Calculated properties

compound	space group	system	experimental value	functional	remark	theoretical smallest direct gap [eV]
GaAlBAs₃	No. 156	+1.5% equibiaxial strain in (0001)	-	PBEsol	-	0.175
Sr₂AlNbO₆ (strontium aluminum niobium oxide)	No. 87	-	-	MS1	doubtful	3.390
half-Heusler ScPdSb	F-43m	+1.5% biaxial strain in the (001) plane, other dimensions held	-	HSE12	-	1.464
In₃AlN₃As	No. 8	-	-	LDA	doubtful: the gap is so narrow that the bands may be crossed or inverted	0.152
MgHgO₂ (magnesium mercury oxide)	No. 166	uniaxial [0001] strain of -1.2%	-	vdW-DF-C09	-	2.381
Pb₄SnSTe₄	No. 160	-	-	PBEsol	-	0.394
Lu₂C₃N₆	No. 155	+0.75% equibiaxial strain in (101̄0)	-	HISS	-	5.572
tetragonal SiS₂	No. 122	+0.8% equibiaxial strain in (001)	-	MS-PBEl	-	3.969
wurtzite GaP	-	ε_biax = +3% in the (112̄0) plane, all other strains zero	GaP (P63mc): band gap = 2.19 eV (nanostructure, film, 10 K, photoluminescence excitation)	r²SCAN	-	1.598
rutile GeO₂	No. 136	-	band gap = 4.68 eV (rutile)	HSE06	-	3.739
CsMgSb (cesium magnesium antimonide)	No. 129	-	-	GW (G₀W₀@r²SCAN)	-	1.870
CsRb₂Au₃P₂ (cesium rubidium gold phosphide)	No. 166	-	-	DD-r²SCANH	-	2.158